Computed values

With r²SCAN, we obtain for rock-salt YAs (-4.5% biaxial strain in the (001) plane, other dimensions held) a basal-plane resistivity due to electron-phonon scattering at 300 K of 18.58 μΩ-cm, a c-axis electron-phonon resistivity at 300 K of 24.86 μΩ-cm, an electron-phonon coupling constant λ of 0.096 and an electron mean free path (EMFP) at 300 K of 35.16 nm.
With r²SCAN, we obtain for MoNi (space group Pm3̄m) a calculated bandgap energy of 0.0 eV.
With rigid-ion Morse (force field), we obtain for zinc-blende ZnO (at 6 GPa) a V/N of 11 Å³ per atom. Experimentally, ZnO (P63mc) at ambient pressure has a volume of 11.90 Å³/atom (293 K, diffraction).
Calculations on Al (space group Fm3̄m) with r²SCAN yield a DOS within ~0.2 eV of E_F of 0.357 states/eV per atom, a mean Fermi velocity ⟨v_F⟩ of 15.30 10⁵ m/s, a direction-averaged Drude plasma frequency of 12.33 eV and a direction-averaged ρλ of 5.399 10⁻¹⁶ Ω m². Measurements on Al (Fm-3m) find a plasma energy of 14.76 eV (Drude parameter) and a product of resistivity and mean free path of 7.6 10⁻¹⁶ Ω m² (single crystal, by Fuchs' model, residual resistivity against thickness).
Calculations on HfWC2 (space group P-3m1) with r²SCAN yield a basal-plane ρλ of 14.45 10⁻¹⁶ Ω m² and a ρ_0λ along c of 14.01 10⁻¹⁶ Ω m².
With GGA-PBE, we obtain for cubic V₃Si a DOS within ~0.2 eV of E_F of 1.499 states/eV per atom.
Calculations on InNaO₂ (space group R3̄m) with GGA-PBEsol yield a bulk modulus B_0 of 99 GPa.
Calculations on AlBaGeH (space group P3m1) (at 2 GPa) with GGA-PBEsol yield a ΔV/V_0 of -3.729 %.
With GGA-PBEsol, we obtain for NaCl-type BaO a V/N of 21 Å³ per atom.
Calculations on ordered In₀.₅Al₀.₅N (space group R3m) (-1% biaxial strain in the (0001) plane) with LDA yield a calculated bandgap energy of 0.9 eV. As measured, In0.5Al0.5N (alloy, wurtzite, P63mc) has an optical gap of 2.56 eV (film, sputtered on sapphire, degenerate n-type 10^20-10^21 cm-3, Burstein-Moss shifted).
With PET-OMAD-S (machine-learned potential), we obtain for NbN (space group I4₁md) a V/N of 11 Å³ per atom. Experimentally, NbN (Fm-3m) has a volume of 10.52 Å³/atom (diffraction).
With PET-OMAD-S (machine-learned potential), we obtain for rock-salt CsCl (space group Fm-3m) a Voigt–Reuss–Hill shear modulus of 6.56 GPa, a Young's modulus (Voigt–Reuss–Hill average) of 17.12 GPa, a C11 of 33.12 GPa, a C12 of 5.31 GPa, a C44 of 3.76 GPa and a frequency of the highest optical mode at Γ in the computed cell of 104.3 cm^-1. As measured, CsCl (Pm-3m) has a shear modulus of 10 GPa and a Young's modulus of 25 GPa.
With MEAM (force field), we obtain for gamma AlTi (+3% biaxial strain in the (001) plane, other dimensions held) a min. optical phonon freq. at Γ (imag. as negative) of 214.8 cm^-1.
With GGA-PBE, we obtain for TiPtRuNb (space group P4mm) a mean Fermi velocity ⟨v_F⟩ of 3.513 10⁵ m/s.
With GGA-PBE, we obtain for bcc Ag (remark: doubtful) a DOS within ~0.2 eV of E_F of 0.290 states/eV per atom.
Calculations on ordered Ga₀.₅In₀.₅P (space group P3m1) with GGA-PBEsol yield a formation energy of -0.3 eV atom⁻¹.
Calculations on HfWVC3 (space group P3m1) with GGA-PBEsol yield a calculated bandgap energy of 0.0 eV.
With GGA-PBEsol, we obtain for InB3P4 (space group I-42m) a directional harmonic mean hole mass ⟨1/m_h*⟩⁻¹ of 0.253 m_0, a Voigt–Reuss–Hill shear modulus of 93.93 GPa, a Young's modulus (Voigt–Reuss–Hill average) of 226.6 GPa, a C11 of 225.4 GPa and a C12 of 79.75 GPa.
With LDA, we obtain for rock-salt LiI a V/N of 25 Å³ per atom. In the lab, it shows a volume of 27.00 Å³/atom (diffraction).
Calculations on body-centered cubic Na (+1% biaxial strain in the (110) plane, other dimensions held) with GGA-PBE yield a calculated bandgap energy of 0.0 eV. As measured, unstrained Na (bcc, Im-3m) has a band gap of 0 eV (a metal, no gap).
Calculations on Al₃Lu (space group Pm3̄m) (on the lattice of ScAl3) with r²SCAN yield a DOS within ~0.2 eV of E_F of 0.270 states/eV per atom and a mean Fermi velocity ⟨v_F⟩ of 8.830 10⁵ m/s.
With GW (G0W0@PBEsol), we obtain for BN (space group Fmm2) (+1% biaxial strain in the (010) plane) a calculated bandgap energy of 4.9 eV. In the lab, unstrained BN (hexagonal, P63/mmc) shows a band gap of 6.4 eV (approximate).
With EAM (force field), we obtain for W₃Ta (space group Cmmm) a bulk modulus B_0 of 277 GPa.
With HSE06@PBE, we obtain for AlBN₂ (space group P3m1) (-2.25% uniaxial strain along [1-100]) a calculated E_g (direct) of 6.537 eV.